With PET-OMAD-S (machine-learned potential), we obtain for RuNbN₂ (Pmm2) (remark: without LO-TO splitting) a highest phonon wavenumber at q = 0 (without LO–TO splitting) of 588 cm-1.

With PBEsol+D3(BJ), we obtain for indium nitride (InN) a volume of 15.5 Å^3/atom. As measured, InN (P63mc) has a volume of 15.39 Å³/atom (diffraction).

Calculations on Ge7SSe3Te3 (Cm) with GGA-PBEsol yield a ΔHf of -0.16 eV/atom.

Calculations on iron monoantimonide (FeSb) (P6₃/mmc) (spin-polarized, FM) with BLYP yield a theoretical Eg of 0.00 eV.

With GGA-PBEsol, we obtain for MgZnSe₂ (R3m) (pressurized to 0.5 GPa) a lowest Γ-point phonon frequency excluding acoustic modes (imaginary reported as negative) of 50.28 cm-1.

With GGA-PBEsol, we obtain for AlNO₄ (P3₁21) (under +3% shear between [0001] and [11̄00]) (remark: doubtful) a hole effective mass mh* harmonically averaged over directions of 5.223 mₑ.

Calculations on MnRuAs (P6̄2m) (pressurized to 6 GPa) with GGA-PBE yield a net magnetic moment μ of 1.29 μB per atom. Measurements on MnRuAs (Fe2P type, P-62m) at ambient pressure find a saturation moment per atom of 1.3 μB.

Calculations on CoCuIn₂ (P4/mmm) with SevenNet-0 (machine-learned potential) (remark: not the ground state; doubtful: it relaxed to a cell whose proportions differ from the given one's by over 8%) yield a ΔHf of 0.11 eV/atom.

Calculations on CdFe2Al2O7 (C2/c) with r²SCAN yield a net magnetic moment μ of 0.00 μB per atom.

With CHGNet 0.3.0 (machine-learned potential), we obtain for AuSn₂ (Fm3̄m) a volume of 26.4 Å^3/atom. As measured, AuSn2 (Pbca) has a volume of 23.88 Å³/atom (diffraction).

With HSE, we obtain for titanium disulfide (TiS₂) (Pca2₁) (fixed HfS₂ cell) a theoretical minimum direct energy gap of 1.415 eV.

Calculations on PbAl2SnO6 (R32) with SevenNet-0 (machine-learned potential) yield a ΔHf of -2.00 eV/atom.